| Formula | Space group | Case | Method | Remark | Result | experimental value |
|---|---|---|---|---|---|---|
| Al3As2BP2 | Pmm2, #25 | - | SCAN | doubtful: it includes the strain energy of another functional's geometry | formation energy from the elements -0.40 eV/atom | - |
| magnesium indium telluride | I4/m, #87 | - | WC | - | direction-averaged hole mass m_h (harmonic mean) 0.538 m₀ | - |
| EuAg5 | F-43m | - | PBEsol+SOC | - | density of states N(E) averaged over approximately E_F ± 0.2 eV 1.145 states/eV per atom; maximum spin magnetic moment on a single atom 6.507 μB; magnitude of the largest atomic orbital magnetic moment 0.415 μB | - |
| Mg6HgO7 | R-3m | - | DFT (r2SCAN) | - | electron effective mass m* 0.76 m₀ | - |
| AsInS4 | I-4, #82 | - | PET-MAD-S 1.6+D3(BJ) (machine-learned potential) | - | elastic stiffness c44 20.69 GPa; Poisson's ratio from the Hill-averaged bulk and shear moduli 0.278; polycrystalline longitudinal sound velocity 3.399 km/s; transverse sound velocity v_t of the polycrystalline aggregate 1.885 km/s; Debye temperature from elastic constants 212.4 K | - |
| GaO4Sr2 | I4/mmm, #139 | - | DFT-PBEsol | doubtful: the average over energy may be far from the value at the Fermi level itself, and can even change the other way | density of states N(E) averaged over approximately E_F ± 0.2 eV 1.354 states/eV per atom | - |
| Ti3C2N | P-3m1 | +1.6% uniaxial strain along [1-100] | SevenNet-l3i5 (machine-learned potential) | without LO-TO splitting | ω_max(Γ) 659 cm^-1 | - |
| AuSn2 | Pnnm, #58 | (010)-plane biaxial strain: +1.5% | hybrid DFT (HSE06) | without LO-TO splitting | ω_max(Γ) 161 cm^-1 | - |
| Fe5Ga | Cmmm | +1.6% biaxial strain in the (001) plane | r2SCAN+rVV10 | - | calculated bandgap energy 0.00 eV | - |
| La2TeTi | R-3m, #166 | - | DFT (r2SCAN) | not the ground state | total magnetic moment per atom 0.52 μ_B/atom | - |
| MnPd2Pt | P4/mmm | - | hybrid DFT (HSE06) | - | min. optical phonon freq. at Γ (imag. as negative) 130.3 cm^-1 | - |
| AuCa2NSr | P4/mmm, #123 | - | hybrid DFT (HSE06) | doubtful: it includes the strain energy of another functional's geometry | formation energy from the elements -0.63 eV/atom | - |
| Mg4SeTe3 | I-42m, #121 | (001)-plane biaxial strain: -0.8% | r2SCAN+D4 | - | calculated minimum direct band gap 2.891 eV | - |
| C3TiZr2 | I4/mmm, #139 | - | DFT (r2SCAN) | - | cell volume per atom 12.2 A^3/atom | - |
| Ba2CaSe4Sn | P2/m, #10 | - | DFT-PBEsol | - | orientationally averaged electronic relative permittivity ε_r,∞ 7.551; long-wavelength refractive index n_∞ averaged over polarisation directions 2.748 | - |
| Cu3Ga2Ni | P-3m1, #164 | - | hybrid DFT (HSE06) | - | calculated bandgap energy 0.00 eV | - |
| IrLiNbTl | F-43m, #216 | - | DFT (r2SCAN) | - | electron effective mass m* 0.38 m₀ | - |
| HfZnZr | I4mm, #107 | - | DFT-PBEsol | - | Debye temperature from elastic constants 278.1 K | - |
| GeHfPZr | R3m, #160 | - | PET-OMat-S (machine-learned potential) | - | cell volume per atom 19.4 A^3/atom | - |
| Al3Fe2Mn | P4/mmm, #123 | - | hybrid DFT (HSE06) | doubtful: it relaxed to a cell whose proportions differ from the given one's by over 8%; without LO-TO splitting | ω_max(Γ) 351 cm^-1 | - |
| In3AlAs3Sb | Pm | - | hybrid DFT (HSE06) | - | calculated bandgap energy 0.32 eV | - |
| Au2Hf | I4/mmm, #139 | - | hybrid DFT (HSE06) | - | formation energy from the elements -0.57 eV/atom | - |
| ZrWCoSi2 | I-4m2 | +3% biaxial strain in the (110) plane | DFT (r2SCAN) | - | min. optical phonon freq. at Γ (imag. as negative) 111.1 cm^-1 | - |
| GeHfO3 | P21/m | - | DFT (r2SCAN) | - | cell volume per atom 13.5 A^3/atom | - |
| VFe4AlSi2 | R-3m | -0.75% biaxial strain in the (10-10) plane | DFT (LDA) | - | calculated minimum direct band gap 0.286 eV | - |
| BaClH3Sr | C2/m, #12 | - | PET-OMat-S (machine-learned potential) | without LO-TO splitting | ω_max(Γ) 1003 cm^-1 | - |
| CuSb2Sn | Cmmm, #65 | - | hybrid DFT (HSE06) | without LO-TO splitting | ω_max(Γ) 193 cm^-1 | - |
| Al2GaN3 | P-3m1, #164 | 2 GPa | DFT (LDA) | - | calculated minimum direct band gap 4.149 eV | Al2GaN3 (alloy, P63mc): band gap 4.87 eV (film, optical transmittance and reflectance) |
| Si2Ta3Ti | Fmm2, #42 | (001)-plane biaxial strain: +0.5% | DFT (r2SCAN) | - | cell parameter a 5.040 Å; unit-cell edge length b 8.774 Å; cell length c 8.655 Å; D_calc 11.22 g/cm³; avg. NN distance r_NN 2.594 Å; minimum first-shell distance around Ti 2.632 Å | - |
| Bi2GdLaY2 | C2/m, #12 | - | DFT (r2SCAN) | - | cell volume per atom 30.6 A^3/atom | - |
| chalcopyrite-type CuN2P | - | (110)-plane biaxial strain: -0.8% | DFT-PBEsol | without LO-TO splitting | ω_max(Γ) 988 cm^-1 | - |
| Mn3Ni2 | P4/mmm, #123 | - | DFT-PBEsol | doubtful | bulk modulus B 172 GPa | - |